DFT results

Compound & Space group & System & Functional & V/N [A^3/atom] & observed \\
\hline
Mg$_2$Br$_3$I & P3m1, trigonal & at 1 GPa & vdW-DF-cx & 27.7 & - \\
Re$_2$Ag intermetallic & Fmmm, orthorhombic & - & DFT-PBEsol & 15.5 & - \\
AuGaO$_2$ (gold gallium oxide) & R3m, rhombohedral & - & rev-vdW-DF2 & 13.6 & - \\
Co$_7$GeSi & P3m1, trigonal & - & MACE-MPA-0 (machine-learned potential) & 11.1 & - \\
shandite-type Rh$_3$Pb$_2$Se$_2$ & - & - & MACE-MPA-0 (machine-learned potential) & 20.6 & - \\
WMoSe6 & P4/mmm & - & DFT (r2SCAN) & 29.7 & - \\
Hf$_3$Ni$_2$Si$_3$ (hafnium nickel silicide) & Cmcm, orthorhombic & -1% biaxial strain in the (001) plane & DFT-PBE & 15.1 & unstrained Hf3Ni2Si3 (Cmcm): volume 15.35 Å³/atom (diffraction) \\
Mg$_3$ZnO$_4$ (magnesium zinc oxide) & Cmmm, orthorhombic & - & rigid-ion Morse (force field) & 9.4 & - \\